With r2SCAN, we obtain for PbAl2HfO6 (R32) a cell volume per atom of 10 Å³/atom.

With PBE+D3(BJ), we obtain for antimony telluride (No. 62) (+3% biaxial (100) strain at constant perpendicular cell length) an energy difference ΔE with respect to the unstrained lattice of 13.62 meV atom⁻¹ and a mean in-plane stress (negative in compression) of 2.112 GPa.

Calculations on Co3Fe2Ni3 (No. 115) (under biaxial strain of +1% in the (001) plane) with MEAM (force field) yield an energy difference ΔE with respect to the unstrained lattice of 1.775 meV atom⁻¹ and a mean in-plane stress (negative in compression) of 2.466 GPa.

Calculations on Ba2Br2O (No. 65) with HSE06@PBE yield a calculated direct band gap of 4.759 eV.

Calculations on scandium dihydride (No. 225) (at the lattice parameters of LuH2) with PBEsol yield a lowest zone-centre optic mode frequency (negative when imaginary) of 828.6 cm-1.

With PBE, we obtain for NbO6Pb2Ru (No. 123) (under biaxial strain of -2% in the (001) plane) an out-of-plane strain ε⊥ for the (001) orientation of 1.317 %.

Calculations on rock-salt titanium carbide with PBE (remark: without LO-TO splitting) yield a highest-frequency Γ mode without LO–TO splitting of 512 cm-1.

With r2SCAN, we obtain for P2Pd2Sr (No. 139) a calculated band gap of 0.0 eV. When P2Pd2Sr (I4/mmm) is measured, the band gap is 0 eV (a metal, no gap).

Calculations on Cs6MnO4 (No. 186) with PBE+U yield a largest on-site spin moment of 4.490 μ_B.

With r2SCAN, we obtain for AsIn2P (No. 166) an average DOS within approximately ±0.2 eV of the Fermi level of 0.500 states/eV per atom and a mean Fermi velocity ⟨vF⟩ of 6.945 10⁵ m/s.

Calculations on tin monosulfide (No. 62) (under biaxial strain of -0.8% in the (010) plane) with HSE06 (remark: doubtful: the k-points may have missed a band edge, or a crossing of bands) yield a calculated band gap of 1.1 eV. In the lab, unstrained SnS (alpha-SnS, orthorhombic Pnma) shows a band gap of 1.05 eV.

With PBEsol, we obtain for Mg4SeTe3 (No. 115) (under biaxial strain of +0.75% in the (100) plane) a lattice constant c of 12.61 angstrom, a density of 3.663 g/cc, an average nearest-neighbor distance of 2.720 angstrom, a shortest Se–neighbor distance in the first coordination shell of 2.616 angstrom, a longest Se–neighbour distance in the first coordination sphere of 2.625 angstrom and an out-of-plane strain ε⊥ for the (100) orientation of -0.709 %.

Calculations on AlIn2Ga3As6 (Cm) with MACE-MPA-0 (machine-learned potential) yield a cell volume per atom of 26 Å³/atom.

Calculations on Ge3N8Si3 (No. 5) with PET-OMat-S (machine-learned potential) yield a bulk modulus B of 216 GPa.

Calculations on silicon with PET-OMat-S (machine-learned potential) yield an energy relative to the lonsdaleite phase of -7.18 meV atom⁻¹.

Calculations on Hf2N3Nb (No. 164) with SevenNet-0 (machine-learned potential) yield a cell volume per atom of 12 Å³/atom.

With GFN1-xTB (tight binding), we obtain for TaW2MoS8 (P3m1) an average DOS within approximately ±0.4 eV of the Fermi level of 0.237 states/eV per atom.

Calculations on Ru2TaTi (No. 225) with AM05+SOC yield a mean Fermi velocity ⟨vF⟩ of 3.265 10⁵ m/s.

With PBE, we obtain for cobalt antimony sulfide (No. 198) a cell volume per atom of 17 Å³/atom. Experiment gives CoSbS (Pmn21) a volume of 17.15 Å³/atom (diffraction).

With GW (G0W0 from PBE), we obtain for yttrium orthoaluminate (No. 167) a calculated band gap of 7.2 eV.

With PET-OMat-S (machine-learned potential), we obtain for a sheet of WSeTe (remark: without LO-TO splitting) a highest-frequency Γ mode without LO–TO splitting of 276 cm-1.

Calculations on Al2Cu (No. 164) (under uniaxial strain of +1.5% in the [1-100] direction) with revPBE yield a calculated band gap of 0.0 eV. In experiments on unstrained Al2Cu (Al2Cu type, I4/mcm), the band gap is 0 eV (a metal, no gap).

With PBE+U, we obtain for F12Ni3Rb2Ti (No. 166) a magnetization M of 0.1 μB per atom.

With HSE06@PBE, we obtain for HfO8Zr3 (No. 21) a calculated direct band gap of 6.098 eV.